DFT results

formula & symmetry & theory & remark & volume [Å³ per atom] & experiment \\
\hline
Mo2Co5NiAl4 & I4/mmm & EAM (force field) & doubtful: it relaxed to a cell whose proportions differ from the given one's by over 8% & 13.8 & - \\
CdAs2 & I4122 & DFT-r2SCAN & - & 25.4 & - \\
WAsO4 & Amm2 & HSE12s & - & 15.4 & - \\
beta-Cr2N & P-31m & DFT-PBEsol & - & 9.3 & volume 9.97 Å³/atom (diffraction) \\